First-principles data

Calculations on Sc2TiIr5B2 in P4/mbm with r2SCAN yield a perceptual lightness L* of 76, a CIELAB a* (+ red, − green) of 0.00, a b* value of 0.00 and a chroma C* of 0.00.

Calculations on Cr2ScK3S6 in C2/m, #12 with r2SCAN yield a formation energy per atom of -1.5 eV/atom.

With r2SCAN, we obtain for In5Al in P4/mmm a plasma frequency of 9.35 eV, a vF,rms of 13.8 ×10⁵ m/s, a ρ0λ product of 8.18 ×10⁻¹⁶ Ω m², a lowest Drude plasma frequency of 8.80 eV, a highest plasma frequency ωp in any direction of 9.61 eV and a resistivity scaling figure of merit ρλ for the best axis of 7.80 ×10⁻¹⁶ Ω m².

With r2SCAN, we obtain for Pd6La2Si in Immm, #71 a lanthanum 5d density of states at the Fermi energy per eV per lanthanum atom of 0.26, a lanthanum 4f density of states at the Fermi energy per eV per lanthanum atom of 0.033, a palladium 4d density of states at the Fermi energy per eV per palladium atom of 0.12 and a silicon 3p density of states at the Fermi energy per eV per silicon atom of 0.30.

With r2SCAN+U+rVV10, we obtain for FeSnF6·6H2O in R-3, #148 a local magnetic moment on Fe of 3.52 μB.

With r2SCAN+rVV10, we obtain for C6H3ONCl4 in P-1, #2 an average volume of carbon atoms by Bader partitioning of 8.7 Å^3, an average volume of hydrogen atoms by Bader partitioning of 5.0 Å^3, an average volume of oxygen atoms by Bader partitioning of 17.9 Å^3, an average volume of nitrogen atoms by Bader partitioning of 12.8 Å^3 and an average volume of chlorine atoms by Bader partitioning of 29.5 Å^3.

Calculations on Sn3GaBa3 in C2/m, #12 with r2SCAN yield a bulk modulus B of 30 GPa.

Calculations on Zr3Hf2Sc in P-62m, #189 with r2SCAN yield a rigidity modulus of 51.7 GPa, a modulus of elasticity in tension of 131 GPa, a Poisson's ratio of 0.26, a density of 8.07 g/cm^3, a bulk modulus B of 92.5 GPa and a universal anisotropy index A^U of 0.03.

Calculations on SnHfCrO6 in P-31c, #163 with r2SCAN+U yield a Cr 3d PDOS per atom integrated over occupied states of 3.9, an occupied Cr 3d band centre relative to the VBM of -3.13 eV, a Hf 5d PDOS per atom integrated over occupied states of 1.7, an occupied Hf 5d band centre relative to the VBM of -3.81 eV, a Sn 5s PDOS per atom integrated over occupied states of 0.6 and an occupied Sn 5s band centre relative to the VBM of -7.16 eV.

Calculations on TiSi2-type titanium digermanide with r2SCAN yield a cell volume per atom of 16 Å3/atom. Measurements on it find a volume of 15.97 Å³/atom (diffraction).

With r2SCAN, we obtain for Cu3Ni9Ta4 in Pmm2, #25 a Ta 5d PDOS per atom integrated over occupied states of 4.2, a mean energy of the filled tantalum 5d states measured from the Fermi level of -3.30 eV, a Ni 3d PDOS per atom integrated over occupied states of 8.8, a mean energy of the filled nickel 3d states measured from the Fermi level of -2.35 eV, a Cu 3d PDOS per atom integrated over occupied states of 9.6 and a mean energy of the filled copper 3d states measured from the Fermi level of -3.76 eV.

With r2SCAN, we obtain for Mn2Zr in P6_3/mmc, #194 a Bader partial charge averaged over Zr sites of 1.13 e and a Bader partial charge averaged over Mn sites of -0.57 e.

With r2SCAN+U+rVV10, we obtain for MnCu2Cs3Cl9 in P-3m1, #164 a dNN(Cu–Cl) of 2.44 Å, a dNN(Mn–Cl) of 2.50 Å and a dNN(Cs–Cl) of 3.49 Å.

Calculations on Ru2VNb5 in I4/mmm, #139 with r2SCAN yield a cell volume per atom of 16 Å3/atom.

Calculations on Mo2MnCsO8 in C2/m, #12 with r2SCAN+U yield a mean-field ordering temperature of 14 K and a Weiss constant θ of -10 K.

With r2SCAN+U+rVV10, we obtain for Mn2CoO6 in C2/m, #12 an effective electron mass in the b direction of 0.71 mₑ, an effective mass of electrons at an angle of 2° to the crystallographic a axis of 1.2 mₑ and an effective mass of electrons at an angle of 2° to the normal of the ab plane of 2.4 mₑ.

Calculations on Zn4Au3Mn in I4/mmm, #139 with r2SCAN yield a worst-axis ρ0λ of 15.2 ×10⁻¹⁶ Ω m² and a spin polarization of the current of 54 %.

With r2SCAN, we obtain for PdRh2Y4 in R-3m, #166 a plasma frequency of 4.06 eV, a vF,rms of 5.64 ×10⁵ m/s, a ρ0λ product of 17.2 ×10⁻¹⁶ Ω m², a lowest Drude plasma frequency of 3.96 eV, a highest plasma frequency ωp in any direction of 4.11 eV and a resistivity scaling figure of merit ρλ for the best axis of 17.0 ×10⁻¹⁶ Ω m².

Calculations on VBaNaF6 in P312, #149 with r2SCAN+U yield a me* along c of 39 mₑ.

Calculations on FeZnBiO5 in P2_1/c, #14 with r2SCAN+U yield an electron density-of-states effective mass of 0.38 mₑ, a Nc at 300 K of 5.9e+18 cm⁻³, an energy separation to the next conduction band of the same spin of 1.09 eV, an effective hole mass of 4.8 mₑ, a hole density-of-states effective mass of 7.8 mₑ and an effective density of states for holes at T = 300 K of 5.5e+20 cm⁻³.

Calculations on Ti4Hf2C3P3 in C2/c, #15 with r2SCAN yield a Bader partial charge averaged over Hf sites of 1.90 e, a Bader partial charge averaged over Ti sites of 1.65 e, a Bader partial charge averaged over C sites of -2.03 e and a Bader partial charge averaged over P sites of -1.43 e.

Calculations on USr2Tl2Se6 in C2/m, #12 with r2SCAN+rVV10 yield a Se 4p PDOS per atom integrated over occupied states of 4.7 and an occupied Se 4p band centre relative to the VBM of -1.45 eV.

With r2SCAN+rVV10, we obtain for Tl3LaNp2S6 in C2/m a net spin moment of 0.0 Bohr magnetons per atom.

Calculations on Sn2Ni2Ca3 in Pbcm, #57 with r2SCAN yield a plasma frequency of 1.79 eV, a vF,rms of 2.50 ×10⁵ m/s, a ρ0λ product of 42.7 ×10⁻¹⁶ Ω m², a lowest Drude plasma frequency of 0.93 eV, a highest plasma frequency ωp in any direction of 2.58 eV and a resistivity scaling figure of merit ρλ for the best axis of 23.1 ×10⁻¹⁶ Ω m².

Calculations on LiSnS2 in R-3m with r2SCAN yield a rigidity modulus of 31.7 GPa, a modulus of elasticity in tension of 78.7 GPa, a Poisson's ratio of 0.24, a density of 4.05 g/cm^3, a bulk modulus B of 50.2 GPa and a universal anisotropy index A^U of 0.06.

Calculations on In2PdMg in Cmcm, #63 with r2SCAN yield a 400–700 nm absorption cross section per volume of a sphere in water in the small-particle limit of 12 μm²/μm³ and a 700–1350 nm absorption cross section per volume of a sphere in water in the small-particle limit of 4.7 μm²/μm³.

Calculations on Bi2AgK5 in R-3m, #166 with r2SCAN+rVV10 yield a principal EFG component Vzz at the Ag site of -19.2 ×10²¹ V/m², an Ag-site field-gradient asymmetry parameter of 0.00, a principal EFG component Vzz at the Bi site of 21.3 ×10²¹ V/m², a Bi-site field-gradient asymmetry parameter of 0.00, a Bi quadrupolar coupling constant CQ (absolute value) of 217 MHz and a position of the highest-frequency peak in the bismuth NQR spectrum of 36.2 MHz.

With r2SCAN+U, we obtain for V(PO4)Cl in C2/c a Bader partial charge averaged over V sites of 2.24 e, a Bader partial charge averaged over P sites of 3.90 e, a Bader partial charge averaged over O sites of -1.41 e and a Bader partial charge averaged over Cl sites of -0.51 e.

With r2SCAN+rVV10, we obtain for Bi2Ag2La in Cmcm, #63 a bulk modulus B of 65 GPa.

Calculations on BiMgTiO5 in P21/c with r2SCAN yield a bismuth 6s density of states at the Fermi energy per eV per bismuth atom of 0.30, a bismuth 6p density of states at the Fermi energy per eV per bismuth atom of 0.027, a titanium 3d density of states at the Fermi energy per eV per titanium atom of 0.14 and an oxygen 2p density of states at the Fermi energy per eV per oxygen atom of 0.16.

Calculations on AgPtSrBa in Amm2, #38 with r2SCAN yield an average volume of barium atoms by Bader partitioning of 29.4 Å^3, an average volume of strontium atoms by Bader partitioning of 21.8 Å^3, an average volume of platinum atoms by Bader partitioning of 38.0 Å^3 and an average volume of silver atoms by Bader partitioning of 32.6 Å^3.

With r2SCAN, we obtain for NiLa10Si5 in Fmm2, #42 a net spin moment of 0.0 Bohr magnetons per atom.